First-principles data

formula, space group, case, method, remark, result, measured
Sb2Se3 (antimony(III) selenide), Pnma, ε_biax = +2.25% in the (100) plane, r2SCAN+D3(BJ), -, harmonic average of the effective mass of holes over crystal directions 0.478 m0, -
MnCoNi, P3m1, ε_biax = -3% in the (0001) plane, r2SCAN, -, density of electronic states g(E) within roughly 0.2 eV on either side of the Fermi level 1.213 states/eV per atom; average Fermi velocity 2.590 10⁵ m/s; spin polarization near EF -25.67 %; largest atomic spin magnetic moment 2.149 μB, -
AgPb2, P6/mmm, -, LAK, -, density of electronic states g(E) within roughly 0.2 eV on either side of the Fermi level 0.481 states/eV per atom; average Fermi velocity 8.883 10⁵ m/s, -
Hg4S3Se, P3m1, -, SevenNet-l3i5 (machine-learned potential), without LO-TO splitting, highest phonon wavenumber at q = 0 (without LO–TO splitting) 260 cm-1, -
CaSrZr2O6, P4/mmm, -, BLYP, -, volume per atom 15 Å3/atom, -
ReSSe, P-3m1, -, PBE+D3(BJ), without LO-TO splitting, highest phonon wavenumber at q = 0 (without LO–TO splitting) 377 cm-1, -
ordered Mg0.5Zn0.5, P-6m2, -, LDA, without LO-TO splitting, highest phonon wavenumber at q = 0 (without LO–TO splitting) 269 cm-1, -
MnTe2 (manganese ditelluride), Pa-3, -, HSE06, -, largest atomic spin magnetic moment 1.228 μB, "ordered moment 4.28 μB (for Mn, at 4 K)"
cubic perovskite CsHgF3, Pm-3m, -1.2% biaxial strain in the (001) plane, PET-OMat-S (machine-learned potential), -, E_strain 1.572 meV atom⁻¹; average of the two in-plane principal stresses (tension taken as positive) -1.061 GPa, -
CoPtSi4, P4/mmm, -, PBE, -, formation energy from the elements -0.5 eV atom⁻¹, -
ordered HgSe0.75S0.25, P-43m, ε_biax = +2.4% in the (001) plane, PBEsol, -, E_strain 3.615 meV atom⁻¹; average of the two in-plane principal stresses (tension taken as positive) 0.882 GPa, -
Nb2C, P-3m1, "+2.4% biaxial strain in the (0001) plane, other dimensions held", PBEsol, -, density of electronic states g(E) within roughly 0.2 eV on either side of the Fermi level 0.516 states/eV per atom; E_strain 26.46 meV atom⁻¹; average of the two in-plane principal stresses (tension taken as positive) 12.33 GPa, -
SrPbNb2O6, P4/mmm, -, MACE-MPA-0 (machine-learned potential), -, bulk elastic modulus 172 GPa, -
Ga5AlAs6, P3m1, -, PBEsol, -, volume per atom 23 Å3/atom, -
ScSbSe2Te, R3m, "uniaxial [1-100] strain of +2.25%, laterally clamped", PBE+D3(BJ), -, theoretical bandgap 0.6 eV, -
InGaAlN3, P3m1, -, PBE+D3(BJ), -, harmonic average of the effective mass of holes over crystal directions 0.570 m0, -
PbGeCS, P3m1, -, PBE+D3, -, elastic stiffness constant C11 186.4 GPa; elastic stiffness constant C12 43.79 GPa; elastic stiffness constant C13 8.43 GPa; elastic stiffness constant C33 32.01 GPa; elastic stiffness constant C44 -10.05 GPa, -
SiO2 (silicon dioxide), I-42d, -, r2SCAN0, -, theoretical lowest direct bandgap 8.899 eV, "SiO2 (P42/mnm): optical gap 8.75 eV (single crystal, 290 K, optical absorption threshold)"
BaCuNiF7, C2, -, PBE+U, -, largest atomic spin magnetic moment 1.810 μB, -
wurtzite aluminium nitride, -, "uniaxial [11-20] strain of +3%, laterally clamped", revPBE+D3(BJ), -, me* 0.34 m0, -
LaNi2, P6/mmm, -, PBEsol, without LO-TO splitting, highest phonon wavenumber at q = 0 (without LO–TO splitting) 248 cm-1, -
zincblende Si0.5Ge0.5, -, -, Tersoff (force field), -, arithmetic mean of the Voigt and Reuss shear moduli 56.96 GPa; Hill Young's modulus EH 140.1 GPa; ΔE (vs. Pmna phase) 1.580 meV atom⁻¹, -
ordered AlP0.8As0.2, I-4, uniaxially strained by -1.2% along [001], HSE06@PBE, -, theoretical bandgap 2.1 eV, -
Ca3PBi, P-6m2, -, PBE, -, density 3.252 g/cm³; average nearest-neighbor distance 2.903 Å; lattice parameter a 4.853 Å; unit cell dimension c 9.017 Å; first-shell ⟨d⟩ at the Ca site 2.810 Å, -
ordered Ge0.2Si0.8C, R3m, under 6 GPa, LDA, -, theoretical bandgap 0.0 eV, -
Bi2O3 (bismuth trioxide), Fdd2, -, r2SCAN, -, volume per atom 18 Å3/atom, Bi2O3 (P-421c): volume 16.91 Å³/atom (diffraction)
CaMnBi2, P4/nmm, -, r2SCAN, not the ground state; doubtful: it includes the strain energy of another functional's geometry, formation energy from the elements -0.4 eV atom⁻¹, -
Fe5Hg3Ge2, Cmcm, -, PBE, -, volume per atom 16 Å3/atom, -
Ta2O5, Pmm2, -, PBEsol, -, theoretical bandgap 2.0 eV, Ta2O5 (phase not stated): band gap 4.0 eV (approximate)
ε-indium(II) selenide, -, -, RPBE+D3, -, volume per atom 30 Å3/atom, -
cubic strontium titanium oxide, -, under 5 GPa, PBEsol, -, theoretical lowest direct bandgap 2.194 eV, "SrTiO3 (perovskite, Pm-3m) at ambient pressure: smallest direct gap 3.75 eV (ellipsometry)"
LiC, Immm, "(001)-plane biaxial strain: +4.5%, cell clamped out of plane", HSE06@PBE, -, theoretical lowest direct bandgap 4.894 eV, -